We ran r²SCAN on Pt6HfY (space group No. 166) and found that its volume is 17 Å³ per atom. When CrVO4-type gallium phosphate is calculated with r²SCAN, the volume is 10 Å³ per atom. Experiment gives GaPO4 (P3121) a volume of 12.60 Å³/atom (173 K, diffraction). We ran r²SCAN on Cu2ThAs2 (space group No. 164) and found that its volume is 20 Å³ per atom. When Zn3V2O8 (zinc orthovanadate) (space group No. 64) is calculated with r²SCAN+U, the volume is 11 Å³ per atom.